Calculated properties

Formula	Symmetry	Case	Theory	Remark	Electron affinity [eV]	expt.
monoclinic ordered Ge0.5Si0.5O2	P2_1/c	(010) facet, 8.6 Å thick layer	HSE06@PBE	-	5.00	-
ZnTe	F-43m	(110) surface, 4.4 Å film	DFT-r2SCAN	-	2.90	ZnTe (F-43m): electron affinity = 3.53 eV
InSe	-	2D sheet	PBE+D3(BJ)	-	4.28	-
tetragonal ZrO2	-	(100) facet, 3.6 Å thick layer	DFT-PBE	-	2.56	ZrO2 (phase not stated): electron affinity = 2.5 eV
rocksalt SnSe	-	(110) facet, 12.6 Å thick layer	DFT-PBEsol	-	4.09	SnSe (orthorhombic (GeS-type, Pnma)): electron affinity = 4.03 eV ((100) face, photoemission plus optical absorption)
orthorhombic TiGeO4	Pmn2_1	(100) facet, 8.7 Å thick layer	DFT-PBEsol	-	4.32	-
CdCl2	R-3m	sheet, 1 layer	PBE+D3(BJ)	-	4.03	-
alpha-PbO	-	2D sheet, 2 ML	rev-vdW-DF2	-	2.48	-
CaMgGe	F-43m	(110) surface, 14.4 Å film	WC	-	2.47	-
rhombohedral WSeTe	R3m	2D sheet, 1-layer	DFT (LDA)	doubtful	4.09	-
tetragonal InGa2Sb3	I-4m2	(100) facet, 4.4 Å thick layer	DFT-HSE06	-	3.79	-
1T-PtSe2	P-3m1	sheet, 2 layers	DFT-PBE	-	4.45	-